wurtzite ZnS
functional: HSE06
rigidity modulus μ of the isotropic aggregate: 34.1 GPa
polycrystalline elastic modulus E: 88.8 GPa
ν (polycrystalline): 0.302
second-order elastic constant C11: 122 GPa
second-order elastic constant C12: 55.6 GPa
second-order elastic constant C13: 43.3 GPa
experiment: shear modulus 33.3 GPa (single crystal), Young's modulus 87.3 GPa (single crystal), Poisson's ratio 0.31 (single crystal), C11 122 GPa (single crystal, ultrasonic), C12 59 GPa (single crystal, ultrasonic), C13 45 GPa (single crystal, ultrasonic)

Ni3MgC (No. 221)
functional: rev-vdW-DF2
spin contribution to the Ni magnetic moment: 0.00 μ_B

Mn2CaO4 marokite
functional: PBE
enthalpy of formation: -2.1 eV per atom

B2 RuAl (Pm-3m)
functional: HSEsol
volume: 13 Å3/atom
experiment: volume 13.39 Å³/atom (diffraction)

rocksalt EuS
functional: RPBE
transverse optical phonon frequency at the Γ point: 175 1/cm
experiment: zone-centre TO phonon 178.4 cm⁻¹ (cubic, IR measurement)

alpha-InCuSe2
functional: BEEF-vdW
volume: 26 Å3/atom
experiment: volume 24.29 Å³/atom (diffraction)

Ga5Gd3O12 garnet
functional: r²SCAN+rVV10
longitudinal acoustic velocity (vL): 6.42 km s⁻¹
S-wave velocity VS: 3.49 km s⁻¹
T_Debye: 510 K
experiment: longitudinal speed of sound 6.4 km/s (garnet, single crystal, 293 K, Hill average of single-crystal constants, adiabatic, ultrasonic pulse), transverse speed of sound 3.529 km/s (garnet, single crystal, 298 K, Hill average of single-crystal constants, adiabatic, ultrasonic pulse), Debye temperature 512 K (garnet, single crystal, from elastic constants, from measured elastic constants, Brillouin scattering)

antifluorite Mg2Si
functional: r²SCAN+rVV10
second-order elastic constant C33: 129 GPa
second-order elastic constant C44: 50.9 GPa
second-order elastic constant C66: 50.9 GPa
experiment: C44 46.4 GPa

zinc-blende HgSe (F-43m)
functional: PBE+D3
volume: 29 Å3/atom
experiment: volume 28.15 Å³/atom (diffraction)

Fe2Se3O9 (No. 176)
functional: r²SCAN+D4
spin contribution to the Fe magnetic moment: 3.83 μ_B

C15 ZrMo2 (Fd-3m)
functional: r²SCAN+D4
volume: 18 Å3/atom
experiment: volume 18.36 Å³/atom (diffraction)

In2Zn2S5 (No. 160)
functional: HSE06
volume: 22 Å3/atom
experiment: volume 22.00 Å³/atom (diffraction)

monoclinic CuO (C2/c)
functional: revPBE
remark: without LO-TO splitting
maximum zone-center phonon frequency (no LO-TO splitting): 505 1/cm
experiment: highest zone-centre phonon 625 cm⁻¹ (monoclinic (tenorite), powder, 300 K, Raman spectroscopy)

Al2CuO4 spinel
functional: BLYP
enthalpy of formation: -2.4 eV per atom
experiment: formation enthalpy -1824 kJ/mol (powder, DSC of the reaction with CO)

Al2Co3Si3O12 garnet
functional: PBEsol
second-order elastic constant C33: 298 GPa
second-order elastic constant C44: 83.9 GPa
second-order elastic constant C66: 83.9 GPa

tetragonal AuCsBr3 perovskite
functional: HSEsol
volume: 34 Å3/atom